DFT results

Crystal, Symmetry, Case, Functional, Remark, Result, measured
BiAg₂ScS₄, P2/m, -, PBE0, -, strong-absorption edge at α = 10 × 10⁴ cm⁻¹ 3.378 eV; reflectance at 589 nm 27.58 %; n(589 nm) 3.212; optical constant k at λ = 589 nm 0.000; n(193 nm) 1.684; optical constant k at λ = 193 nm 2.604, -
PtCoIr₂, P4mm, moments alternating up-down-up-down, LDA, -, N(E) within ~0.4 eV of EF 1.369 states/eV per atom; maximum atom-resolved spin moment 0.011 μ_B, -
CdGePSb, Cc, "67% unlike-species pairs, P1 ordering", r2SCAN, -, energy per atom referenced to the I212121 atomic arrangement -28.24 meV/atom, -
PbSiGe₆, I4̄, -, r2SCAN, -, a 5.795 Å; c-axis lattice parameter 11.59 Å; crystal density 5.727 g cm⁻³; mean NN distance 2.473 Å; shortest Ge–neighbor distance in the first coordination shell 2.433 Å; distance from germanium to the furthest atom in its first coordination sphere 2.673 Å, -
MoCr₂WTi₂, C2/m, -, r2SCAN, -, N(E) within ~0.2 eV of EF 0.512 states/eV per atom, -
PdFe₇, I4/mmm, lattice parameters set to Fe₇Ni values, HSE12s, -, N(E) within ~0.2 eV of EF 0.328 states/eV per atom; spin polarization around the Fermi energy -40.52 %; maximum atom-resolved spin moment 3.263 μ_B, -
Co₄V₃TaGe₄, Pm, -, PBEsol, -, E_form -0.41 eV atom⁻¹, -
Bi₂Sb₄Se₉, P1̄, -, GW (G0W0@r²SCAN), -, calculated energy band gap 0.33 eV, -
Cu₈Co, I4/mmm, -, PBEsol, -, V/N 11.2 A^3/atom, -
HgPb₂S₂Cl₂, C2/m, "biaxial ε∥ = +1%, (001) plane", PBEsol, doubtful: it relaxed to a cell whose proportions differ from the given one's by over 8%, V/N 28.8 A^3/atom, -
Ir₅Si₃, Cmmm, -, PET-OMat-S (machine-learned potential), -, minimum optical phonon frequency ω_min at the Γ point (imaginary modes negative) -105.3 cm-1, -
HfIrSn, P-62m, -, RPA@r²SCAN, -, E_form -0.75 eV atom⁻¹, -
ZrSn₂S₄Te₂, P3̄m1, at 8 gigapascals, r²SCAN+rVV10, -, a 3.657 Å; c-axis lattice parameter 17.25 Å; crystal density 5.919 g cm⁻³; mean NN distance 2.619 Å; shortest S–neighbor distance in the first coordination shell 2.552 Å; distance from sulfur to the furthest atom in its first coordination sphere 2.556 Å, -
GaAlP₂Te₄Se₄, P1, under uniaxial strain of +1% in the [100] direction, GLLB-SC, -, calculated energy band gap 1.61 eV, -
SrAg3, R-3m, -, SOGGA, -, E_form -0.11 eV atom⁻¹, -
OsTa₃, Pm3̄n, under uniaxial strain of -1.5% in the [110] direction, mBEEF, -, V/N 16.3 A^3/atom, -
CoPt₅Mn₂, P3m1, -, MVS, -, net spin moment 1.48 μ_B/atom, -
PdTeI₂, P2₁/m, applied [100]–[010] shear of +2.25%, rev-vdW-DF2, doubtful: this method may have relaxed the cell to another structure than the given one, calculated energy band gap 0.00 eV, -
NiCoTa, Cmcm, -, HISS, -, calculated energy band gap 0.00 eV, -
TaFePb₂O₆, P4/mmm, "biaxial ε∥ = -3.6%, (110) plane", OFR2, not the ground state, net spin moment 0.36 μ_B/atom, -
Zn₅Mg₃S₆Te₂, P3m1, -, vdW-DF2, doubtful: it includes the strain energy of another functional's geometry, E_form -1.07 eV atom⁻¹, -
C₄H₁₂F₄O₂Se₂Pb₂, P1̄, at 4.5 gigapascals, r²SCAN+rVV10+SOC, -, hole effective mass (harmonic mean over directions) 3.967 m_0, -
TiZr₃Ca₄O₁₂, P4/mmm, at 2 gigapascals, r2SCAN, -, a 4.050 Å; c-axis lattice parameter 16.11 Å; crystal density 4.233 g cm⁻³; mean NN distance 2.158 Å; average of the 12 shortest interatomic distances from the Ca site 2.860 Å, -
Cu₅NiPt₄, C2/m, -, SevenNet-l3i5 (machine-learned potential), -, V/N 13.3 A^3/atom, -
TiCd₆O₈, Fm3̄m, at 2 gigapascals, WC, -, calculated energy band gap 0.20 eV, -
AgCa₂LiCl₆, R3, -, r2SCAN, doubtful, hole effective mass (harmonic mean over directions) 4.029 m_0, -
BaTi2AlO6, Cm, -2% uniaxial strain along [001], PBEsol, -, net spin moment 0.09 μ_B/atom, -
alpha-PbO₂, -, at 6 gigapascals, EV93, -, calculated energy band gap 0.00 eV, "PbO2 (β, P42/mnm) at ambient pressure: optical gap = 1.7 eV"
Al₃Ru₃TaTi, Pmm2, -, PET-MAD-S 1.6 (machine-learned potential), -, E_form -0.48 eV atom⁻¹, -
AuNCO, Cmcm, at 8 GPa, rev-vdW-DF2, -, average electron effective mass 0.15 m_0, -
ordered Mg₀.₂Hg₀.₈S, P6₃mc, -, SevenNet-0+D3(BJ) (machine-learned potential), -, E_form -0.45 eV atom⁻¹, -
B2 NiTi, Pm-3m, -, r2SCAN, -, V/N 13.4 A^3/atom, NiTi (P21/m): volume = 13.70 Å³/atom (diffraction)